Computed values

Co₄BC (space group I422) was studied in PET-OMat-S (machine-learned potential), where its formation energy equals 0.1 eV atom⁻¹.
Ti3CoNi4Si4 (space group Pm) was studied in r2SCAN, where its DOS within ~0.4 eV of EF equals 0.673 states/eV per atom.
Ba₃ZrNb₂O₉ (space group P-3m1) was studied in PBEsol, where its density equals 6.653 g/cm3, its average nearest-neighbour interatomic distance equals 2.208 Å, its a equals 5.810 Å, its c lattice constant equals 7.112 Å and its average distance from the Nb site to its 6 nearest neighbors equals 2.031 Å.
HfWN₂ (space group P-6) was studied in TPSS (remark: doubtful: it includes the strain energy of another functional's geometry), where its formation energy equals -1.0 eV atom⁻¹.
Within MACE-MPA-0 (machine-learned potential), iron diantimonide (space group Pnnm) (-0.75% isotropic strain within the (010) plane) is found to have a mean atomic volume of 20 Å3/atom. Experiment gives unstrained FeSb2 (Pnnm) a volume of 20.32 Å³/atom (diffraction).
ordered Ge₀.₁₂₅Si₀.₈₇₅ (space group P-43m) (uniaxial strain ∥ [111]: +1%) was studied in GFN1-xTB (tight binding), where its softest optical mode frequency at q = 0 (negative if unstable) equals 100.7 cm^-1.
Within r2SCAN, Au (space group Im-3m) is found to have a mean atomic volume of 18 Å3/atom. Experimentally, Au (Fm-3m) has a volume of 16.96 Å³/atom (diffraction).
wurtzite MgTe (space group P63mc) (-3% biaxial strain in the (10-10) plane) was studied in PBE, where its softest optical mode frequency at q = 0 (negative if unstable) equals 35.41 cm^-1, its average high-frequency dielectric constant equals 5.526 and its directionally averaged long-wavelength refractive index equals 2.351.
Within r2SCAN, CaSrTi₂O₆ (space group Fm-3m) is found to have a density of 4.517 g/cm3, an average nearest-neighbour interatomic distance of 2.104 Å, an a of 7.773 Å and an average distance from the Ca site to its 12 nearest neighbors of 2.748 Å.
Within PBEsol, Ba2SrSn3O9 (space group P4/mmm) (+3% biaxial strain in the (001) plane) is found to have an elastic strain energy of 22.27 meV/atom and a mean biaxial stress (tension positive) of 8.365 GPa.
KScTi2O6 (space group Amm2) was studied in LAK, where its formation energy equals -3.2 eV atom⁻¹.
Within SevenNet-l3i5+D3(BJ) (machine-learned potential), Pb₃ZrTi₂O₉ (space group Pm) (-0.8% isotropic strain within the (010) plane) is found to have an elastic strain energy of 0.949 meV/atom and a mean biaxial stress (tension positive) of -1.432 GPa.
Within Stillinger-Weber (force field), Hg₅S₂Se₂Te (space group I-4m2) is found to have a B0 of 54 GPa.
SnGeSc₂Sb₂S₈ (space group C222) was studied in PET-OMat-S (machine-learned potential), where its mean atomic volume equals 23 Å3/atom.
Within PBEsol, HgSnSTe (space group P4/mmm) is found to have a softest optical mode frequency at q = 0 (negative if unstable) of -95.71 cm^-1.
Within PBE, B2 CoFe (space group Pm-3m) (at 7.5 GPa) is found to have an a of 2.807 Å, a density of 8.616 g/cm3, an average nearest-neighbour interatomic distance of 2.431 Å and a shortest interatomic distance involving Co of 2.431 Å. Measurements on CoFe (wairauite, Pm-3m) at ambient pressure find a = 2.86 Å and a density of 8.23 g/cm³ (calculated from X-ray cell).